Simulation summary

crystal	space group	system	method	result	experimental value
Mg5CdO6	C2/m	-	DFT (PBE)	calculated band gap 2.96 eV	-
cubic indium zinc sulfide	Fd-3m	-	DFT (PBEsol)	volume 21.1 Å³ per atom	volume = 21.21 Å³/atom (diffraction)
ordered AlP0.5Sb0.5	R3m	at p = 8 GPa	DFT (PBE)	calculated smallest direct gap 0.635 eV	-
ordered Al0.5In0.5N	P4/mmm	-	DFT (PBE)	volume 11.0 Å³ per atom	-
BaMnIrAs2	I-4m2	-	vdW-DF-C09	net magnetic moment 0.49 μB per atom	-
Ru2RhPt	P3m1	-	MACE-MPA-0 (machine-learned potential)	volume 14.3 Å³ per atom	-
TiTaGe2	Pmm2	-	MACE-MPA-0 (machine-learned potential)	shear modulus (Hill average) 44.61 GPa; Young's modulus (Hill average) 121.7 GPa; Poisson's ratio (Hill average) 0.364; longitudinal speed of sound in a polycrystal 4.691 km/s; transverse speed of sound in a polycrystal 2.169 km/s; elastic Debye temperature 286.4 K	-
In2SeS	Pmn21	-	DFT (PBEsol)	lattice constant a 4.035 Å; lattice constant b 10.87 Å; lattice constant c 4.428 Å; density 5.826 g/cm³; mean distance to the nearest neighbour 2.578 Å	-